Formula	Space group	System	Functional	Remark	Theoretical band gap [eV]	experimental value
24R-SiC	R3m	-1.5% biaxial strain in the (0001) plane	DFT (PBE)	-	1.71	unstrained SiC (24R, R3m): band gap = 2.73 eV (indirect, exciton energy gap (exciton binding energy not added), low temperature, optical absorption and luminescence)
Hf1 N3 Nb1 Zr1	No. 164	uniaxial strain ∥ [11-20]: +1%	DFT (PBE)	-	0.00	-
Hf1 Mo2 Si6	No. 21	-	DFT (PBEsol)	-	0.00	-
C1 N1 Nb1 Ta1	No. 166	R-3m-ordered, unlike-pair fraction 38%	DFT (PBEsol)	-	0.00	-
Co1 Li1 N2 Sr2	No. 136	spin-paired calculation	TPSS	-	0.00	-
Bi2 I1 O4 Pr1	No. 123	at 12 gigapascals	PBE+U	-	0.31	-
Ga6AlP2As5	Cm	-	PBEsol+D3(BJ)	-	1.16	-
Hf1 O8 Ti2 Zr1	No. 35	-	DFT-LDA	-	2.11	-
Al1 In2 Sb3	No. 119	-	RPBE	doubtful: so small a gap may close between the k-points	0.04	-
hawleyite (CdS)	-	-	HSE03	-	1.98	band gap = 2.42 eV (sphalerite, 298 K)
SnSi3	P-4m2	-1% biaxial strain in the (110) plane	DFT (PBEsol)	doubtful: the gap is so narrow that the bands may be crossed or inverted	0.05	-
MgSc4CdAl2	R-3m	-3% biaxial strain in the (10-10) plane	revPBE	-	0.00	-
Bi2 Ca1 Mg2	No. 164	-	GW (G₀W₀@PBE)	-	1.05	-
Co1 Li2 Mn1 P2	No. 115	(001) plane strained biaxially by +0.5%	DFT (PBE)	-	0.00	-
Na3 O4 Sb1	No. 218	+2% (111) biaxial strain, out-of-plane dimension fixed	HSE06@PBE	-	4.03	-
F6 V1 Zr1	No. 139	-	HSE06 hybrid DFT	-	2.90	-
Nb1 Se8 W3	No. 25	-3% (010) biaxial strain, out-of-plane dimension fixed	DFT-LDA	-	0.00	-
CsRbCl8	Pc	+1.5% biaxial strain in the (100) plane	HSE06@PBE	-	3.87	-
S3 Se1 W2	No. 156	(0001) plane strained biaxially by -2.4%	GFN1-xTB (tight binding)	-	1.54	-
Ge9 Si1	No. 119	(001) plane strained biaxially by -2.4%	HSE06 hybrid DFT	doubtful: the k-mesh, or the interpolation on it, may be too coarse	0.86	-
Hg1 Te1	No. 216	lattice fixed to that of CdTe	r2SCANh	-	0.00	unstrained Hg1 Te1 (F-43m): band gap = 0.0 eV (300 K)
Bi1 Na3 O4	No. 65	-	HSE06@PBE	-	2.35	Bi1 Na3 O4 (monoclinic, P2/c): band gap = 2.61 eV (powder)
Al1 O3 Sc1	No. 161	at 6 gigapascals	B3LYP	-	6.91	-
C1 Si7	No. 156	uniaxial strain ∥ [11-20]: +0.8%	rev-vdW-DF2	-	0.00	-
ZrAl	R-3m	-	r2SCAN meta-GGA	-	0.00	ZrAl (Cmcm): band gap = 0 eV (metallic, no gap)
C1 Si3	No. 156	(0001) plane strained biaxially by +0.8%	r2SCAN meta-GGA	-	0.00	-
HfGeO4	P-4m2	-	DFT (PBEsol)	-	1.00	-
O6 Pb2 Sn1 Ti1	No. 123	-	DFT (PBE)	-	1.83	-
epsilon-Bi₂O₃	-	(100) plane strained biaxially by -1%	HSE06@PBE	-	3.27	unstrained Bi2O3 (α, monoclinic, P21/c): band gap = 2.8 eV
Mg3SiSe	P3m1	-	DFT (PBEsol)	-	0.00	-
Ni1 Si1 V1	No. 216	-	revPBE	-	0.00	-
Pb4Zn2SeTe5	Pm	-	GLLB-SC	-	1.26	-